LAK gives cubic Laves phase LaAl2 (space group Fd-3m) a bulk modulus of 72 GPa. Measurements on it find a bulk modulus of 69 GPa. r²SCAN predicts that chalcopyrite cadmium germanium diarsenide has a transverse speed of sound of 2.37 km/s. r2SCAN+D3 gives YSi2 (space group P6/mmm) a formation energy of -0.6 eV per atom. rVV10 predicts that CaC2-type lutetium dicarbide has a lattice constant a of 3.598 Å and a lattice constant c of 6.072 Å. Experiment gives it a = 3.563, c = 5.964 Å (CaC2 type, 297 K, neutron diffraction). vdW-DF3-opt2 predicts that bcc Fe (space group Im-3m) has a volume of 11 Å³ per atom. Experimentally, it has a volume of 11.78 Å³/atom (298 K, diffraction). HSE06 predicts that spodumene (AlLiSi$_{2}$O$_{6}$) has a lattice constant a of 9.515 Å, a lattice constant b of 8.385 Å, a lattice constant c of 5.223 Å and a cell angle β of 110.54 degrees. In the lab, it shows a = 9.466, b = 8.394, c = 5.22 Å (295 K, synchrotron powder XRD, on the paper's own axes). HISS gives Rb2AgVS4 (space group Fddd) (on the r2SCAN+rVV10 structure) a calculated band gap of 2.7 eV. HSE06 predicts that the Zr-Al compound Zr$_{3}$Al (space group Pm$\bar{3}$m) has an isotropic shear modulus of 62.9 GPa, an isotropic Young's modulus of 157 GPa, an isotropic Poisson's ratio of 0.247, an elastic constant C11 of 162 GPa, an elastic constant C12 of 74.4 GPa and an elastic constant C13 of 74.4 GPa. Measurements on it find a Young's modulus of 135 GPa (L1_2). r2SCAN+D4 gives barium ruthenium oxide (Ba$_{4}$Ru$_{3}$O$_{10}$) (space group Cmce) (remark: in its own antiferromagnetic order) a net magnetic moment of 0.0 μB per atom. r²SCAN predicts that Tl6SeI4 (space group P4/mnc) has a formation energy of -0.7 eV per atom. Measurements on it find a formation enthalpy of -609.7 kJ/mol (298 K, EMF). rVV10 predicts that zinc-blende gallium monoarsenide has a lattice constant a of 5.783 Å. In experiments on it, a = 5.654 Å (zinc blende, 300 K). PBEsol predicts that Mg3Al2Si3O12 (space group Ia-3d) has a highest phonon at Γ with LO-TO splitting of 1038 cm⁻¹. optB88-vdW gives bismuth manganese oxide (BiMn$_{2}$O$_{5}$) (space group Pbam) a spin moment of Mn of 2.98 μB. HSEsol gives tungsten tetrachloride oxide (space group I4) (remark: without LO-TO splitting) a highest zone-center phonon frequency of 865 cm⁻¹. optB86b-vdW gives the Zr-Sn compound Zr$_{5}$Sn$_{3}$ (space group P6$_{3}$/mcm) a lattice constant a of 8.483 Å and a lattice constant c of 5.758 Å. In experiments on it, a = 8.461 Å (Mn5Si3 type). r2SCAN+rVV10 predicts that Ca4GdO(BO3)3 (space group Cm) (remark: in its own antiferromagnetic order) has a net magnetic moment of 0.0 μB per atom.